Simulation summary

With rev-vdW-DF2, we obtain for a freestanding sheet of tungsten(IV) sulfide (WS$_{2}$) (P6$_{3}$/mmc, No. 194) (2-layer stack) a valence band maximum below the vacuum level of 5.4 eV. When WS2 (R3m) is measured, the ionisation energy is 5.74 eV (film, 1 layer).
With PET-MAD-S 1.6 (machine-learned potential), we obtain for W2MoSi3Ge3 (C2) a compression modulus of 179 GPa.
With PBEsol, we obtain for an AuNi(001) slab (C2/m, No. 12) (12.9 Å thick layer) an E$_{surf}$ of 1.6 J/m^2.
Calculations on a MoNaSO(11$\bar{2}$0) slab (R3m, No. 160) (7.6 Å thick layer) with PBEsol yield an E$_{surf}$ of 0.2 J/m^2.
With PBEsol, we obtain for In$_{2}$CS (R3m, No. 160) a volume of 21 Å³ per atom.
Calculations on Pt replacing Co (Pt$_\text{Co}$) (next to 4 Co, 4 Fe and 4 Ni) in Ni$_{3}$Co$_{3}$Fe$_{2}$ (P4mm, No. 99) (doped with 16.7% platinum) with PBEsol yield an a of 3.527 Å, a c-axis lattice parameter of 7.015 Å, an avg. dopant–NN distance (12 neighbors) of 2.523 Å and a relative change in volume per atom of 3.333 %.
With PBEsol, we obtain for the (100) surface of BaSrSi4 (I-4m2) (9.0 Å film) a density of states N(E) averaged over approximately E$_{F}$ ± 0.2 eV of 0.392 states/eV per atom.
With PBEsol, we obtain for Pd$_{3}$NiGe$_{2}$Si$_{2}$ (Pm, No. 6) an average distance between Ni and its 10 nearest neighbours of 2.593 Å and an average distance between Pd and its 10 nearest neighbours of 2.664 Å.
Calculations on CdI2-type platinum(IV) selenide with PBE+D3(BJ) yield a density of states N(E) averaged over approximately E$_{F}$ ± 0.2 eV of 0.240 states/eV per atom.
Calculations on an AgLi$_{3}$PCl(11$\bar{2}$0) slab (R3m, No. 160) (3.5 Å thick layer) with WC (remark: doubtful: it includes the strain energy of another functional's geometry) yield an E$_{surf}$ of 0.5 J/m^2.
Calculations on a Sn$_{8}$CuAu(010) slab (C222, No. 21) (5.9 Å thick layer) with PBE+rVV10L (remark: doubtful) yield a density of states N(E) averaged over approximately E$_{F}$ ± 0.2 eV of 0.436 states/eV per atom.
With PBEsol, we obtain for V$_{3}$AsP$_{2}$ (Cmcm, No. 63) a volume of 14 Å³ per atom.
Calculations on a freestanding sheet of FeOCl-type zirconium nitride iodide (2-layer stack) with r2SCAN+rVV10 yield a harmonic average of the effective mass of holes over crystal directions of 0.315 m0.
Calculations on AgInBi (Imm2) with PET-OMat-S (machine-learned potential) yield an E$_{f}$ of 0.1 eV atom⁻¹.
Calculations on digallium pentatelluride (Ga$_{2}$Te$_{5}$) (I4/m, No. 87) with PBEsol (remark: doubtful) yield a static ε$_{r}$ of 25.
With PBEsol, we obtain for a sheet of GeCrTe3 an a of 6.786 Å, an average nearest-neighbor distance ⟨d$_{NN}$⟩ of 2.584 Å, a thickness d from the bottommost to the topmost atom of 3.402 Å and an average distance between Cr and its 6 nearest neighbours of 2.728 Å.